rhombohedral CGeSiSn in #160; DFT (PBEsol); unit-cell parameter a 3.725 Å; lattice parameter c 18.36 Å; mass per unit volume 5.226 g/cc; average nearest-neighbor distance 2.094 Å; shortest Si–neighbor distance in the first coordination shell 1.890 Å; maximum distance from Si to its first-shell neighbors 1.890 Å
orthorhombic HfMoP2 in #44, -2.4% uniaxial deformation along [001]; DFT (PBEsol); Fermi-surface average of v_F 3.118 10⁵ m/s; energy relative to the unstrained structure 5.521 meV per atom; stress along the uniaxial loading direction (positive for tension) -4.810 GPa
trigonal AgF2HLi2 in #164, (0001) biaxial strain, ε = -1.5%; r2SCAN+SOC (remark: doubtful: the gap is so narrow that the bands may be crossed or inverted); theoretical min. direct gap 2.753 eV
cubic IrZn in #221; r2SCAN meta-GGA; elastic stiffness constant C44 127.8 GPa; ν (Hill average) 0.323; longitudinal wave speed c_L in a polycrystal 4.676 km/s; speed of sound (shear waves, polycrystal) 2.390 km/s; elastic-constant Debye temperature T_D 334.1 K
cubic ordered In0.75Ga0.25P in #215, -1.2% uniaxial deformation along [110]; PBE0@PBE; theoretical bandgap energy 2.28 eV; vs measured: In0.75Ga0.25P (P63mc): band gap 1.6 eV (nanostructure, 10 K, photoluminescence assigned to band-to-band emission)
TiSeTe in P3m1; r2SCAN+rVV10 (remark: doubtful: it includes the strain energy of another functional's geometry); heat of formation -1.06 eV/atom
monoclinic Mo3N8Ta4W in #12, (010) biaxial strain, ε = +1.5%; PET-OMat-S (machine-learned potential); energy relative to the unstrained structure 9.884 meV per atom; ⟨σ_∥⟩ (tension positive) 9.929 GPa
Hf2ZrMoN4 in P-6m2, P-6m2 order with 14% unlike pairs; TPSS; theoretical bandgap energy 0.00 eV
tetragonal ordered InP0.25As0.75 in #121; DFT-LDA; V/N 27.1 A^3/atom
triclinic Cd2HgMgS4 in #1; MACE-MPA-0 (machine-learned potential); V/N 25.7 A^3/atom
tetragonal ClCs2I5Sn in #107; PET-OMat-S (machine-learned potential); heat of formation -1.16 eV/atom
orthorhombic O24VZr11 in #25; HSEsol; theoretical bandgap energy 2.92 eV
orthorhombic ordered Si0.5Ge0.5 in #40; GFN1-xTB (tight binding); V/N 23.1 A^3/atom
cubic Cr2FeTe4 in #227; MACE-MPA-0 (machine-learned potential); bulk modulus B_0 42 GPa
orthorhombic N2OSi2 in #36, uniaxial strain ∥ [100]: +2.4%, transverse dimensions constant; GLLB-SC; theoretical min. direct gap 7.810 eV
trigonal As2B2GaP in #156; DFT (PBEsol); heat of formation 0.03 eV/atom
Hf2ZrGe2O10 in R3m; DFT (PBEsol); heat of formation -2.57 eV/atom
orthorhombic HfO4Sn in #65, -1% uniaxial deformation along [001]; DFT (PBE); theoretical min. direct gap 2.199 eV
Al8O8TeSe3 in C2/m, at 7.5 GPa; PET-OMAD-S (machine-learned potential); V/N 14.6 A^3/atom
tetragonal O2RbV in #123, lattice fixed to that of KVO2; DFT (PBE); near-Fermi-level density of states (DOS, window half-width ≈ 0.2 eV) 0.752 states/eV per atom; Fermi-surface average of v_F 2.074 10⁵ m/s; electron spin polarization in an energy window around E_F 99.88 %; maximum local spin moment 2.476 μB
monoclinic C2N3Ta2W3 in #6; DFT-LDA; mass per unit volume 15.93 g/cc; average nearest-neighbor distance 2.177 Å; unit-cell parameter a 5.008 Å; cell length b 2.819 Å; lattice parameter c 7.652 Å; conventional-cell β 109.1 degrees
orthorhombic Ga4Pt in #69; revTPSS; near-Fermi-level density of states (DOS, window half-width ≈ 0.4 eV) 0.357 states/eV per atom
MnO in R-3m, -3% biaxial strain in the (0001) plane; DFT (PBE); V/N 10.6 A^3/atom; vs measured: unstrained MnO (Fm-3m): volume 10.96 Å³/atom (diffraction)
trigonal Ge2S5Sc2 in #164; rev-vdW-DF2; directionally averaged hole effective mass (harmonic mean) 0.543 m0